- CaSnO3 in R-3: r²SCAN unit cell dimension a 5.515 angstrom, c 15.34 angstrom, density 5.099 g/cm³, mean distance to the closest neighbouring atom 2.107 angstrom, minimum distance from O to its nearest neighbors 2.059 angstrom, longest O–neighbour distance in the first coordination sphere 2.461 angstrom; vs expt.: a = 5.487, c = 15.287 Å (diffraction); CaSnO3 (perovskite type, Pnma): density 5.572 g/cm³ (X-ray cell volume)
- Ti<sub>6</sub>In<sub>6</sub>P<sub>2</sub>N in C2/m: r²SCAN electronic density of states near the Fermi level (within about 0.4 eV) 0.563 states/eV per atom
- Ruddlesden-Popper Sr2TiO4 in I4/mmm, +4.5% uniaxial strain along [110]: PET-OMat-S (machine-learned potential) strain energy 15.15 meV per atom, σ (uniaxial, tension positive) 7.590 GPa
- VCo<sub>3</sub> in P6<sub>3</sub>/mmc, -2% biaxial strain parallel to (10-10): MACE-MPA-0 (machine-learned potential) strain energy 12.48 meV per atom, mean in-plane stress (negative in compression) -9.549 GPa